First-principles data

Crystal & Space group & System & Theory & Remark & Result & expt. \\
\hline
B3N2P & Cm & - & GFN1-xTB (tight binding) & - & calculated width of the largest electronic gap close to E$_F$ 2.822 eV; calculated HOMO-LUMO energy gap ΔE$_{HL}$ 2.822 eV & - \\
SrCd2Sb2 & - & (11-20) film, about 9 Å thick, with As for the outermost Sb & DFT (PBEsol) & - & ionization potential (IP) 3.77 eV & - \\
lead tin selenide Pb$_2$SnSe$_3$ & P2/m & - & HSEsol & - & calculated HOMO-LUMO energy gap ΔE$_{HL}$ 0.063 eV & - \\
InAlSbBi(11$\bar{2}$0) surface & R3m & d$_{slab}$ = 6.9 Å & DFT (PBE) & doubtful: the gap is so narrow that the bands may be crossed or inverted & calculated smallest direct gap 0.397 eV & - \\
TiNbGeSi3 & C2 & (100) surface, 8.4 Å film & r2SCAN meta-GGA & - & work function φ 4.32 eV & - \\
In2GaAlN4 & Cm & - & DFT (PBE) & - & V/N 13.5 Å³/atom & - \\
Cu$_2$GeSe$_3$ (copper germanium selenide) & Cm & - & DFT (PBE) & - & lattice constant a 6.898 angstrom; b lattice parameter 11.87 angstrom; c lattice constant 4.046 angstrom & - \\
wurtzite indium mononitride(11$\bar{2}$0) surface & - & d$_{slab}$ = 7.0 Å & DFT (PBE) & doubtful: it includes the strain energy of another functional's geometry & E$_{surf}$ 1.33 J m⁻² & - \\
lonsdaleite germanium(0001) surface & - & H-capped slab of thickness 10.1 Å & DFT (PBEsol) & - & ionization potential (IP) 4.29 eV & - \\
tetragonal chalcocite (dicopper sulfide) & - & - & r2SCAN meta-GGA & - & lattice constant a 4.060 angstrom; c lattice constant 10.60 angstrom & a = 3.996, c = 11.287 Å (diffraction) \\
cadmium indium aluminum sulfide CdInAlS$_4$ & R3m & - & PBE+D3(BJ) & - & formation enthalpy -0.78 eV/atom & - \\
Li4Nb3Mn3Te2O16 & Cm & neutral Li vacancy (site 2 of 4), 28-atom cell & PBE0 & not the ground state & calculated width of the largest electronic gap close to E$_F$ 2.769 eV; calculated HOMO-LUMO energy gap ΔE$_{HL}$ 2.769 eV; total magnetic moment per cell 15 μB; maximum atom-resolved spin moment 4.193 μB & - \\